Simulation summary

crystal & space group & case & method & result & expt. \\
\hline
tetragonal ordered AlP0.5As0.5 & P-4m2, No. 115 & ordered P-4m2 structure with 67% unlike-atom pairs & PBEsol & lattice constant a 3.943 Å; lattice constant c 16.72 Å; density 3.063 g/cm³; mean distance to the nearest neighbour 2.401 Å & - \\
spinel GeFe2O4 & - & +1.6% uniaxial strain parallel to [111] & PBE & lattice constant a 8.463 Å; density 5.444 g/cm³; mean distance to the nearest neighbour 1.897 Å; shortest distance from O to its first shell of neighbours 1.805 Å; longest distance from O to its first shell of neighbours 1.805 Å; mean transverse strain -0.621 % & unstrained GeFe2O4 (spinel, Fd-3m): a = 8.411 Å, density 5.51 g/cm³ (X-ray density, natural brunogeierite) \\
Ni6InSi6 & P6/mmm & - & PBE & lattice constant a 4.960 Å; lattice constant c 7.743 Å & - \\
tetragonal MoGeSi & I4mm, No. 107 & (110) biaxial strain, ε = +2.4% & PBEsol & lattice constant a 3.271 Å; lattice constant c 8.200 Å; density 7.446 g/cm³; mean distance to the nearest neighbour 2.625 Å; shortest distance from Si to its first shell of neighbours 2.609 Å; longest distance from Si to its first shell of neighbours 2.825 Å & - \\
Mo3NiC2 & P63/mmc & - & PBE & lattice constant a 3.014 Å; lattice constant c 18.10 Å & - \\
rhombohedral KTiPCl & R3m, No. 160 & -1.5% uniaxial strain parallel to [0001] & PBEsol & lattice constant a 3.716 Å; lattice constant c 21.68 Å; density 2.948 g/cm³; mean distance to the nearest neighbour 2.661 Å; shortest distance from Cl to its first shell of neighbours 2.739 Å; longest distance from Cl to its first shell of neighbours 2.739 Å & - \\
Mg2GeO2S2 & Cm & - & PBEsol & lattice constant a 11.60 Å; lattice constant b 6.701 Å; lattice constant c 5.453 Å; density 3.409 g/cm³; mean distance to the nearest neighbour 2.011 Å; β of the conventional cell 91.65 ° & - \\
tetragonal CuSiSb2 & P4/mmm, No. 123 & - & PBEsol & lattice constant a 3.267 Å; lattice constant c 7.303 Å; density 7.142 g/cm³; mean distance to the nearest neighbour 2.915 Å; shortest distance from Sb to its first shell of neighbours 2.885 Å; longest distance from Sb to its first shell of neighbours 3.458 Å & - \\
monoclinic ordered Al0.5In0.5GaZnO4 & Pm, No. 6 & -1.5% uniaxial strain parallel to [100] & PBEsol & lattice constant a 5.518 Å; lattice constant b 3.235 Å; lattice constant c 8.746 Å; density 5.864 g/cm³; mean distance to the nearest neighbour 1.934 Å; shortest distance from O to its first shell of neighbours 1.845 Å & - \\
Y10NiCd3 & P63/mmc & - & PBE & lattice constant a 9.694 Å; lattice constant c 9.715 Å & - \\
corundum V2O3 & R-3c & - & PBEsol & lattice constant a 4.774 Å; lattice constant c 14.23 Å; density 5.317 g/cm³; mean distance to the nearest neighbour 1.947 Å; shortest distance from O to its first shell of neighbours 1.947 Å; longest distance from O to its first shell of neighbours 2.012 Å & a = 4.954 Å (corundum, X-ray diffraction), density 4.87 g/cm³ (corundum, given as specific gravity) \\
monoclinic Li3Mn14Ag & Cm, No. 8 & - & PBE & lattice constant a 11.65 Å; lattice constant b 8.692 Å; lattice constant c 4.569 Å; β of the conventional cell 98.30 ° & - \\